rhombohedral InCuSe2 (space group R-3m) was studied in DFT-PBEsol, where its bulk modulus K equals 82 GPa. Measurements on InCuSe2 (I-42d) find a bulk modulus of 72 GPa (X-ray diffraction in a diamond anvil cell).
Within PET-MAD-S 1.6 (machine-learned potential), tetragonal Sr2Ra2SiGe (space group P-4m2) (using the Ba2Sr2SiGe cell parameters) is found to have a bulk modulus K of 33 GPa.
Ta7W (space group Cmmm) was studied in EAM (force field), where its bulk modulus K equals 204 GPa.
monoclinic HgZn2P6F6 (space group C2/m) was studied in vdW-DF-C09, where its bulk modulus K equals 56 GPa.
tetragonal ordered FeIn0.2Al0.8 (space group P4/mmm) was studied in SevenNet-l3i5 (machine-learned potential), where its bulk modulus K equals 183 GPa.
In4Ga2P3As3 (space group P-4m2) was studied in SG4, where its bulk modulus K equals 67 GPa.
CuAlBr4 (space group I-4) (on the lattice of CuGaBr4) was studied in DFT-HSE06, where its bulk modulus K equals 5 GPa.
Within HSE06+D3, Ca2PbI6 (space group P-31m) is found to have a bulk modulus K of 10 GPa.
Within PET-OMat-S (machine-learned potential), MoNbCN (space group P4/mmm) is found to have a bulk modulus K of 297 GPa.
Within SevenNet-0 (machine-learned potential), tetragonal ordered MgS0.8Te0.2 (space group I-4) is found to have a bulk modulus K of 47 GPa.
Within MACE-MPA-0 (machine-learned potential), GaAl4As5 (space group I-4m2) is found to have a bulk modulus K of 81 GPa.
WNbRu4Co2 (space group Pmm2) was studied in SevenNet-0 (machine-learned potential), where its bulk modulus K equals 241 GPa.
Within DFT-PBEsol, trigonal MnNiBa6 (space group P-31c) (remark: not the ground state) is found to have a bulk modulus K of 11 GPa.
Within DFT-PBEsol, HfN (space group F-43m) is found to have a bulk modulus K of 208 GPa. In experiments on HfN (rock salt, Fm-3m), the bulk modulus is 306 GPa.
Within DFT-r2SCAN, cubic WCs2I6 (space group Fm-3m) is found to have a bulk modulus K of 11 GPa.
Within MACE-MPA-0 (machine-learned potential), monoclinic Ni8RhV2 (space group C2/m) is found to have a bulk modulus K of 213 GPa.